Computed values

MGGAC run on NbW3Se5Te3 (space group P3m1), uniaxially strained by -3% along [0001] finished: electronic density of states near the Fermi level (within about 0.4 eV) = 0.218 states/eV per atom
LDA run on L10 NiFe (space group P4/mmm), [100], [001] shear strain component = +2.25% finished: electronic density of states near the Fermi level (within about 0.2 eV) = 0.714 states/eV per atom, Fermi-surface average of v_F = 4.126 10⁵ m/s, spin polarization near E_F = -18.85 %, largest atomic spin magnetic moment = 2.409 μ_B [experiment: unstrained Fe0.5Ni0.5 (alloy, Fm-3m): ordered moment 2.54 μB (single crystal, for Fe, 300 K, disordered, neutron scattering)]
PET-MAD-S 1.6 (machine-learned potential) run on BaBi (space group P-6m2) (remark: doubtful) finished: Hill shear modulus = 18.79 GPa, polycrystalline Young's modulus (Hill) = 46.35 GPa, C11 = 54.11 GPa, C12 = 26.24 GPa, C13 = 5.99 GPa, C33 = 75.91 GPa
GLLB-SC run on SrMg5P4 (space group P-3m1) finished: calculated band gap E_g = 2.59 eV
r²SCAN run on CsFe2As2 (space group I4/mmm) (remark: doubtful) finished: Hill shear modulus = 23.89 GPa, polycrystalline Young's modulus (Hill) = 61.84 GPa, C11 = 69.54 GPa, C12 = 50.69 GPa, C13 = 35.00 GPa, C33 = 72.49 GPa
TM run on ordered GaSe0.75S0.25 (space group Cm), ordered, space group Cm, 50% unlike pairs (remark: doubtful: it includes the strain energy of another functional's geometry) finished: heat of formation = -0.59 eV per atom
HSE06 run on SiO2 (space group Imma) finished: calculated min. direct gap = 4.056 eV [experiment: SiO2 (P42/mnm): optical gap 8.75 eV (single crystal, 290 K, optical absorption threshold)]
LDA run on NbAg (space group P4/nmm) finished: electronic density of states near the Fermi level (within about 0.2 eV) = 0.821 states/eV per atom, Fermi-surface average of v_F = 3.891 10⁵ m/s
LDA run on TiPdGe (space group Pnma), under biaxial strain of -1% in the (100) plane finished: electronic density of states near the Fermi level (within about 0.4 eV) = 0.430 states/eV per atom, strain-induced change in total energy = 2.917 meV atom⁻¹, mean in-plane stress (negative in compression) = -3.146 GPa
MACE-MPA-0 (machine-learned potential) run on PbSn4HgSe6 (space group P2/m), under biaxial strain of +3% in the (010) plane finished: strain-induced change in total energy = 9.071 meV atom⁻¹, mean in-plane stress (negative in compression) = 1.750 GPa
MACE-MPA-0+D3(BJ) (machine-learned potential) run on Ag2BiSbO4 (space group C2) (remark: doubtful: it relaxed to a cell whose proportions differ from the given one's by over 8%) finished: volume per atom = 16.2 Å³ per atom
PBEsol+DMFT run on Zr2TiPt4Si4 (space group Immm), uniaxially strained by -2.4% along [010] finished: calculated band gap E_g = 0.00 eV
SevenNet-l3i5 (machine-learned potential) run on Ga6P2AsSb3 (space group P3m1) finished: volume per atom = 25.5 Å³ per atom
AM05+SOC run on Zr4MoN3 (space group P63/mmc) finished: calculated band gap E_g = 0.00 eV
r²SCAN run on MnAl6Sn2 (space group P-62m) finished: C13 = 46.37 GPa, C33 = 92.09 GPa, C44 = 35.06 GPa, largest atomic spin magnetic moment = 1.149 μ_B, Poisson's ratio (Hill) = 0.308, longitudinal wave speed c_L in a polycrystal = 4.984 km s⁻¹
PBEsol run on ordered Hf0.5Zr0.5Ag4 (space group C2/m) finished: bulk modulus B_0 = 122 GPa